Calculated properties

[HSE12] alpha-GeTe (R3m), Sn substituting for Ge, 1 in 27: calculated largest gap near E_F = 0.965 eV, calculated energy gap between occupied and unoccupied states = 0.965 eV [experimental value: undoped GeTe (distorted rock salt, R3m): band gap 0.6 eV]
[GGA-PBEsol] Y3Sc3In2N8 (P2/m), neutral N vacancy (next to 1 In, 2 Sc and 3 Y), 32-atom cell: calculated largest gap near E_F = 0.324 eV, calculated energy gap between occupied and unoccupied states = 0.000 eV
[r²SCAN] SrV3O7 (Pmmn, #59), Au replacing vanadium (10-fold site), 8.33% Au (remark: doubtful): calculated largest gap near E_F = 0.457 eV, calculated energy gap between occupied and unoccupied states = 0.041 eV
[r²SCAN] InYAl2N4 (P3m1, #156), under +3% of biaxial strain in the (0001) plane (on the ordered crystal's own axes): calculated largest gap near E_F = 1.740 eV, calculated energy gap between occupied and unoccupied states = 1.740 eV